orthorhombic SrZrO3 in Pnma, no. 62, +3% biaxial strain in the (100) plane; rigid-ion Morse (force field); V/N: 14.5 Å³/atom; vs observed: unstrained SrZrO3 (Pnma): volume 13.79 Å³/atom (diffraction)
LiAgIn2Se4 in I-4, no. 82, +2% biaxial strain in the (100) plane; GLLB-SC; calculated energy gap: 1.79 eV
ZrV2O6 in Cm, no. 8, spins up-up-down; WC; magnetization M: 0.08 μ_B/atom
ZrMn3Pd12 in P4/mmm; GGA-PBEsol; E_f: -0.36 eV atom⁻¹
Hf3BN2 in Immm, no. 71; revTPSS; electronic density of states near the Fermi level (within about 0.2 eV): 0.229 states/eV per atom
UO2Cl2 in R-3m, no. 166; DFT-LDA; V/N: 18.1 Å³/atom; vs observed: UO2Cl2 (Pnma): volume 20.99 Å³/atom (diffraction)
MgLaCu2Sb2 in P-3m1, no. 164; GGA-PBEsol; density: 7.052 g/cc; mean nearest-neighbour distance: 2.772 angstrom; lattice parameter a: 4.499 angstrom; unit-cell edge length c: 7.171 angstrom; mean Cu-site bond distance (CN = 7): 2.787 angstrom
ZrNi2Si2 in I4/mmm, no. 139; HSE; electronic density of states near the Fermi level (within about 0.2 eV): 0.359 states/eV per atom
VSCl in C2/m, no. 12, -1.6% uniaxial strain along [010]; rev-vdW-DF2 (remark: doubtful: the average over energy may be far from the value at the Fermi level itself, and can even change the other way); electronic density of states near the Fermi level (within about 0.2 eV): 0.690 states/eV per atom
CSe2 in P42/mnm, at 4.5 GPa; rev-vdW-DF2 (remark: doubtful); hole effective mass (harmonic mean over directions): 0.457 m_e
CuMnO2 in P-1, no. 2, +2% uniaxial strain along [100]; vdW-DF2; average electron effective mass: 1.13 m_e
LaAg5Se4 in C2/m, no. 12; r²SCAN-L; E_f: -0.61 eV atom⁻¹
CaBiSeS in R3m, no. 160; GGA-PBEsol; V/N: 25.5 Å³/atom
Ba2ScTaO6 in P4/mmm, no. 123, -1% uniaxial strain along [001]; GGA-PBEsol; wavenumber of the lowest-lying optical phonon at the Brillouin zone centre (negative if imaginary): -70.54 cm⁻¹
Ti3Mo13 in Amm2, no. 38; MACE-MPA-0 (machine-learned potential); bulk elastic modulus: 268 GPa
C14H4Cl6N4 in P-1, no. 2; HSE06+D3(BJ); E_f: -0.01 eV atom⁻¹
K3Ca2F7 in I4/mmm, no. 139; DD-RSH-CAM; energy at which optical absorption first reaches 10 per micrometre: 13.04 eV; R(589 nm): 1.796 %; refractive index n (λ = 589 nm): 1.310; extinction coefficient at 589 nm: 0.000; refractive index n (λ = 193 nm): 1.335; extinction coefficient at 193 nm: 0.000
MgNi2Te3 in P6322, +1.6% biaxial strain in the (0001) plane; r²SCAN; electronic density of states near the Fermi level (within about 0.4 eV): 0.593 states/eV per atom; energy difference ΔE with respect to the unstrained lattice: 3.512 meV per atom; mean in-plane stress σ∥ (positive = tensile): 1.714 GPa
U2Nb in P6/mmm; HSE; E_f: -0.01 eV atom⁻¹
Hf3PtSe8 in P-3m1, no. 164, -4.5% biaxial strain in the (0001) plane; r²SCAN+D3(BJ); V/N: 22.7 Å³/atom
SrAl2O4 in P2_1, no. 4, -0.5% biaxial strain in the (100) plane; GGA-PBEsol; energy difference ΔE with respect to the unstrained lattice: 0.335 meV per atom; mean in-plane stress σ∥ (positive = tensile): -0.602 GPa
Sr2HfTiO6 in P4/mmm, no. 123, at 2.5 GPa; WC; V/N: 12.7 Å³/atom
Hf2NbC2N in Imm2; r²SCAN+SOC; E_f: -1.26 eV atom⁻¹
Hf2TaB6 in P6/mmm, no. 191; SCAN; E_f: -0.90 eV atom⁻¹
Sr3In2O6 in I4/mmm, no. 139, +1.5% biaxial strain in the (001) plane, other dimensions held; GGA-PBEsol; average electron effective mass: 0.28 m_e
Ge9Si2C in P3m1, no. 156; r²SCAN; calculated energy gap: 0.00 eV
Sc6PtTe2 in P-62m, no. 189; DFT-LDA (remark: doubtful: it includes the strain energy of another functional's geometry); E_f: -0.93 eV atom⁻¹
Ba4Ni in Pm-3m, no. 221; r²SCAN; electronic density of states near the Fermi level (within about 0.2 eV): 0.788 states/eV per atom; Voigt–Reuss–Hill shear modulus: 8.13 GPa; E_VRH: 20.22 GPa; c11: 22.37 GPa; c12: 8.54 GPa; c44: 9.06 GPa
Co3Al2 in P4/mmm, no. 123; GGA-PBEsol; V/N: 11.1 Å³/atom
Fr2KGaCl6 in Fm-3m; HSE; calculated energy gap: 4.81 eV
Ti2SnPtS8 in P3m1, no. 156, -0.8% biaxial strain in the (0001) plane; rev-vdW-DF2; V/N: 19.9 Å³/atom
Fe3CoPtNi5 in Pm; GGA-PBEsol; electronic density of states near the Fermi level (within about 0.2 eV): 0.829 states/eV per atom; spin polarization ratio near the Fermi energy: -57.96 %; maximum local spin moment: 2.742 μB